{"compound": "GeInSr", "space_group": "No. 62", "system": "+2% uniaxial deformation along [100]", "method": "DFT (PBEsol)", "mean atomic volume [Å3/atom]": 26.5}
{"compound": "P-AuBr", "system": "-4.5% uniaxial deformation along [100]", "method": "vdW-DF-cx", "strain energy [meV atom⁻¹]": 0.862, "applied uniaxial stress (σ > 0 for tension) [GPa]": -0.266}
{"compound": "ordered W0.5Mo0.5Se2", "space_group": "No. 187", "system": "(0001) plane strained biaxially by +2.25%", "method": "optB88-vdW", "computed smallest direct gap [eV]": 1.030, "experiment": "unstrained W0.5Mo0.5Se2 (alloy, P63/mmc): smallest direct gap 1.56 eV (optical absorption at room temperature)"}
{"compound": "Cu2GePbS4", "space_group": "No. 82", "system": "(001) plane strained biaxially by -1.2%", "method": "DFT (r2SCAN)", "reciprocal of the direction-averaged inverse hole effective mass [mₑ]": 0.835, "strain energy [meV atom⁻¹]": 1.126, "mean in-plane stress σ_∥ (positive = tensile) [GPa]": -0.710}
{"compound": "AlAs3Ga2", "space_group": "No. 156", "system": "+1% uniaxial deformation along [11-20]", "method": "MACE-MPA-0 (machine-learned potential)", "lowest zone-center optical phonon frequency (negative if imaginary) [cm-1]": 53.87}
{"compound": "ordered Ta0.5Nb0.5Ru3", "space_group": "No. 123", "method": "DFT (PBE)", "remark": "doubtful: it includes the strain energy of another functional's geometry", "heat of formation [eV atom⁻¹]": -0.16}
{"compound": "GeSiSn", "space_group": "No. 44", "system": "+1% uniaxial deformation along [100]", "method": "DFT (PBEsol)", "remark": "doubtful", "DOS near E_F (about ±0.2 eV) [states/eV per atom]": 0.063}
{"compound": "rocksalt SbSn", "space_group": "No. 225", "method": "vdW-DF-C09", "DOS near E_F (about ±0.2 eV) [states/eV per atom]": 0.440, "average Fermi velocity [10⁵ m/s]": 13.67}
{"compound": "ordered Ta0.5Nb0.5N", "space_group": "No. 164", "system": "(0001) plane strained biaxially by -1.2%", "method": "DFT (PBE)", "mean atomic volume [Å3/atom]": 10.5}
{"compound": "Ag2BaO2", "space_group": "No. 141", "system": "(110) plane strained biaxially by +0.5%", "method": "DFT (PBEsol)", "strain component in the direction normal to (110) [%]": -0.707}
{"compound": "L12-ordered Fe3Pt", "method": "DFT (PBEsol)", "net magnetization [μB/atom]": 1.98, "experiment": "Fe0.75Pt0.25 (alloy, Fm-3m): saturation moment per atom 2.27 μB (experiment)"}
{"compound": "Li2TaNbO6", "space_group": "R3", "method": "DFT (PBEsol)", "heat of formation [eV atom⁻¹]": -2.71}